First-principles data

nickeline (NiAs) (P63/mmc), +1.5% uniaxial strain along [0001] by GGA-PBEsol → calculated energy gap 0.00 eV [experimental value: unstrained NiAs (niccolite, P63/mmc): band gap 0 eV (metallic, no gap)]
B27 TiSi by GGA-PBEsol → e-ph coupling constant 0.113, electron MFP at 300 K 16.07 nm
B1 PbSe, (001)-plane biaxial strain: +2.25% by GGA-PBEsol → strain energy E<sub>s</sub> 11.98 meV atom⁻¹, avg. in-plane stress (+ = tension) 2.856 GPa
tetragonal TaMo<sub>3</sub> (P4/mmm, no. 123), fixed WMo<sub>3</sub> cell by GGA-PBEsol → mean magnitude of the group velocity on the Fermi surface 6.957 10⁵ m/s
trigonal ordered Ga<sub>0.5</sub>Al<sub>0.5</sub>N (P3m1, no. 156), (11-20)-plane biaxial strain: +1% by GGA-PBEsol → average electron effective mass 0.23 m0
Ti2In (I4/mmm) by GGA-PBEsol (remark: doubtful) → c-axis unscreened plasma energy 3.601 eV
3C-BaRuO<sub>3</sub> by GGA-PBEsol (remark: doubtful) → total magnetic moment per atom 0.22 Bohr magnetons per atom [experimental value: saturation moment per atom 0.16 μB (3C cubic perovskite)]
cubic ZnAl (Fd-3m, no. 227) by GGA-PBE → calculated energy gap 0.00 eV